DFT results

ordered Ge$_{0.4}$Si$_{0.6}$ [C2/c, #15] by DFT-PBEsol -> V/N 21.0 Å³ per atom
Sc2IrCu [Fm-3m], neutral Sc vacancy, 32-atom cell by HISS -> N(E) within ~0.4 eV of E$_{F}$ 0.445 states/eV per atom
Zr$_{4}$N$_{3}$ [C2/m, #12], point defect Va$_\text{N}^{0}$ (site 2 of 2), 42-atom cell, Zr-rich by r²SCAN+SOC (remark: doubtful: it includes the strain energy of another functional's geometry) -> formation energy E$_{f}$ 0.02 eV
BeGeN$_{2}$(010) surface [Pna2$_{1}$, #33], 11.8 Å film by HISS+SOC -> computed lowest direct bandgap 4.656 eV [observed: bulk BeGeN2 (Pmc21): band gap = 4.9 eV (powder, diffuse reflectance)]
K$_{2}$NaGaH$_{6}$ [Fm$\bar{3}$m, #225] by r²SCAN+D3(BJ) (remark: doubtful: the cell and its end members may not have kept one structure) -> mixing enthalpy with respect to Fm$\bar{3}$m K$_{3}$GaH$_{6}$ and Fm$\bar{3}$m Na$_{3}$GaH$_{6}$ -79.68 meV/atom
Sr$_{3}$RhIn$_{3}$Sn$_{2}$(10$\bar{1}$0) surface [P$\bar{6}$2m, #189], 13.3 Å film by HISS -> work function φ 3.15 eV
ordered CoSbTe$_{0.25}$S$_{0.75}$ [P1, #1] by DFT-PBEsol (remark: doubtful: the average over energy may be far from the value at the Fermi level itself, and can even change the other way) -> N(E) within ~0.4 eV of E$_{F}$ 0.342 states/eV per atom
Ga$_{5}$Al$_{7}$ [C2/m, #12], point defect Va$_\text{Ga}^{0}$ (next to 8 Al and 4 Ga), 36-atom cell, Al-rich by r²SCAN+D4 (remark: doubtful) -> formation energy E$_{f}$ 0.46 eV
BaIrAs$_{2}$ [Cmcm, #63] by r²SCAN+D3(BJ) -> V/N 22.5 Å³ per atom
NiAlS$_{2}$ [I$\bar{4}$2d, #122] by MACE-MPA-0 (machine-learned potential) -> V/N 17.9 Å³ per atom
FeIr$_{3}$Ga$_{2}$(101) surface [P4/mmm, #123], 5.7 Å film by DFT-PBEsol -> mean nearest-neighbour distance 2.492 angstrom, z$_{max}$ − z$_{min}$ of the slab's atomic positions 4.592 angstrom, shortest interatomic contact 2.462 angstrom
La$_{3}$Cu$_{4}$Al$_{4}$ [I$\bar{4}$2m, #121], point defect Ni$_\text{Cu}$, 1 in 12 by r²SCAN+rVV10 (remark: doubtful: it includes the strain energy of another functional's geometry) -> substitution energy -0.20 eV